{"formula": "Mg₂AsI", "sg": "P3m1", "case": "biaxial ε_∥ = -1.5%, (101̄0) plane", "xc": "DFT-PBE", "average volume per atom [Å³ per atom]": 26.7}
{"formula": "Ba₃ZrTi₂O₉", "sg": "P4mm", "xc": "DFT-PBEsol", "average volume per atom [Å³ per atom]": 13.3}
{"formula": "layered hexagonal ScN", "xc": "DFT (LDA)", "average volume per atom [Å³ per atom]": 12.8, "measured": "ScN (Fm-3m): volume = 11.46 Å³/atom (diffraction)"}
{"formula": "Pb₂GaNbO₆", "sg": "P4/mmm", "xc": "WC", "computed VBM–CBM gap [eV]": 1.26}
{"formula": "cassiterite (SnO₂)", "case": "biaxial ε_∥ = -0.75%, (110) plane", "xc": "rigid-ion Morse (force field)", "lowest optical-branch frequency at the BZ center (negative for an imaginary mode) [cm-1]": 165.5}
{"formula": "Co₂CuIn", "sg": "P3m1", "xc": "PW91", "remark": "doubtful", "degree of spin polarisation around E_F [%]": -50.23}
{"formula": "YScB₂O₆", "sg": "R3̄", "case": "biaxial ε_∥ = +2%, (0001) plane", "xc": "HSE03", "computed VBM–CBM gap [eV]": 6.14}
{"formula": "Nb₃Cr₂N₅", "sg": "C2/m", "case": "biaxial ε_∥ = +3.6%, (100) plane", "xc": "DFT-PBE", "net spin moment [μB/atom]": 0.51}
{"formula": "PbBi", "sg": "P4/mmm", "case": "biaxial ε_∥ = -1%, (110) plane", "xc": "DFT-PBEsol", "density of electronic states g(E) within roughly 0.2 eV on either side of the Fermi level [states/eV per atom]": 0.513, "⟨v_F⟩ [10⁵ m/s]": 11.37, "average in-plane normal stress (+ tensile, − compressive) [GPa]": -0.379}
{"formula": "KBr", "sg": "Fm3̄m", "case": "lattice fixed to that of KI", "xc": "B3PW91", "computed VBM–CBM gap [eV]": 5.67, "measured": "unstrained KBr (rock salt, Fm-3m): band gap = 7.4 eV (mostly low-temperature values)"}
{"formula": "cubic CsPbF3", "sg": "Pm-3m", "case": "-2% biaxial strain in the (001) plane", "xc": "WC", "remark": "without LO-TO splitting", "highest-frequency Γ mode without LO–TO splitting [cm-1]": 266}
{"formula": "ordered In₀.₅Ga₀.₂₅Al₀.₂₅N", "sg": "P3m1", "case": "(112̄0) biaxial strain, ε_∥ = +1.5%, ε_⊥ = 0", "xc": "DFT-PBE", "m_e* [mₑ]": 0.07}